Calculated properties

Al4P3Sb [No. 160], uniaxially strained by +2.4% along [0001]
functional: GFN1-xTB (tight binding)
V/N: 22.5 Å³/atom

MgGeSb2 [No. 122]
functional: r2SCAN+rVV10
formation energy: -0.11 eV per atom

TlZnRhI6 [No. 149]
functional: r2SCAN-L
formation energy: -0.63 eV per atom

Cr2Mn3Al [P4/mmm], +1.5% biaxial strain in the (001) plane
functional: HSE06 hybrid DFT
min. optical phonon freq. at Γ (imag. as negative): 136.1 cm-1

ScGeTe3 [No. 162]
functional: r2SCAN+rVV10
harmonic average of the effective mass of holes over crystal directions: 0.270 m_e

PdAuAgIn [No. 47]
functional: PET-OMat-S (machine-learned potential)
remark: without LO-TO splitting
highest Γ-point phonon frequency: 155 cm-1

TaTiPd2Cu2Al2 [No. 115]
functional: PET-MAD-S 1.6 (machine-learned potential)
bulk elastic modulus: 161 GPa

Nb2VC3 [P-3m1]
functional: PET-OMAD-S (machine-learned potential)
formation energy: -0.56 eV per atom

PbAsO2I [No. 63]
functional: DFT (PBEsol)
mean high-frequency relative permittivity: 6.957
mean long-wavelength refractive index: 2.638

Nb3VP4 [No. 156]
functional: DFT (PBEsol)
theoretical bandgap energy: 0.00 eV

BaLaTeS [No. 12]
functional: PET-OMAD-S (machine-learned potential)
V/N: 31.6 Å³/atom

LiLuC2O6 [No. 148], uniaxially strained by +2.4% along [0001]
functional: HSE06+BSE
remark: doubtful
binding energy E_bind of the lowest momentum-direct exciton: 2.615 eV
energy of the lowest optically active exciton: 5.373 eV
index of refraction at 589 nm (excitons included): 1.810

RbBrF2 [No. 194], (0001) in-plane biaxial strain of +1%
functional: DFT-LDA
V/N: 24.6 Å³/atom

calcium nitride [No. 164], (10-10)-plane biaxial strain: +2.4%, cell clamped out of plane
functional: SOGGA
remark: without LO-TO splitting
highest Γ-point phonon frequency: 395 cm-1

Cs2AuI [Cmcm]
functional: r2SCAN meta-GGA
V/N: 49.8 Å³/atom

K2Li2TiTe4 [No. 21]
functional: r2SCAN+D3(BJ)-ATM
min. optical phonon freq. at Γ (imag. as negative): 29.93 cm-1

CdZn4Se4Te [No. 160]
functional: M08-HX
theoretical minimum vertical band gap: 3.191 eV

vanadium [No. 223]
functional: r2SCAN+SOC
V/N: 13.5 Å³/atom
observed: V (Im-3m): volume 13.89 Å³/atom (diffraction)

scandium(III) sulfide [No. 148], at a pressure of 0.5 GPa
functional: r2SCAN+D3(BJ)
V/N: 21.2 Å³/atom

YSc3In2N6 [No. 156], (10-10) in-plane biaxial strain of +1.5%
functional: PET-OMat-S (machine-learned potential)
remark: without LO-TO splitting
highest Γ-point phonon frequency: 590 cm-1

sodium bismuth titanate [No. 99]
functional: DFT (PBEsol)
remark: without LO-TO splitting
highest Γ-point phonon frequency: 788 cm-1

RbInSe [No. 63], uniaxially strained by +2% along [010]
functional: r2SCANh
theoretical bandgap energy: 0.55 eV

Cu5In [C2/m]
functional: HSE06 hybrid DFT
V/N: 13.6 Å³/atom

TaV3Zn2C2 [No. 156]
functional: HISS
V/N: 12.3 Å³/atom